Computed values

zinc-blende CuCl (F-43m) was studied in MS2, where its average volume per atom equals 19.3 Å^3/atom. Experimentally, it has a volume of 19.90 Å³/atom (diffraction). Within DFT (PBE), tetragonal CoGa$_3$ (P4$_2$/mnm) is found to have a formation energy of -0.25 eV/atom. When CoGa3 (P42/mnm) is measured, the formation enthalpy is -118 kJ/mol (give or take 0.023, by high-temperature direct synthesis calorimetry). Within PBE+D3, chalcopyrite copper aluminium disulphide (I$\bar{4}$2d) is found to have a theoretical VBM–CBM gap of 1.85 eV. In the lab, CuAlS2 (I-42d) shows a band gap of 3.5 eV (chalcopyrite, 298 K). hexagonal perovskite Ba$_3$MgSb$_2$O$_9$ was studied in r²SCAN+rVV10, corrected for spin-orbit coupling, where its theoretical direct band gap equals 3.86 eV. Within DFT-LDA, TlAsSe₂ (P2₁/c) is found to have a formation energy of -0.19 eV/atom. Within DFT (PBE), pyrite-type NiSe2 (Pa-3) is found to have a lattice parameter along the a axis of 5.937 Å. As measured, NiSe2 (Pa-3) has a = 5.96 Å (powder). Within BEEF-vdW, A15 V$_3$Ir is found to have an average volume per atom of 13.7 Å^3/atom. Experimentally, it has a volume of 13.70 Å³/atom (diffraction). α-P4S3 (Pnma) was studied in HSE06+D3, where its average volume per atom equals 22.7 Å^3/atom. In experiments on it, the volume is 24.29 Å³/atom (diffraction). tetragonal USi$_2$ (uranium disilicide) (I4$_1$/amd) was studied in DFT (PBE), where its average volume per atom equals 18.1 Å^3/atom. In experiments on it, the volume is 18.14 Å³/atom (diffraction). cubic cobaltous oxide (Fm$\bar{3}$m) was studied in B3LYP, where its average volume per atom equals 9.9 Å^3/atom. As measured, it has a volume of 9.65 Å³/atom (diffraction). Within r2SCAN meta-GGA, hexagonal La$_5$Ge$_3$ (P6$_3$/mcm) is found to have a La spin moment of 0.15 μB. Within PBE0, beta-NaFeO2-type lithium indium disulfide is found to have a formation energy of -1.09 eV/atom.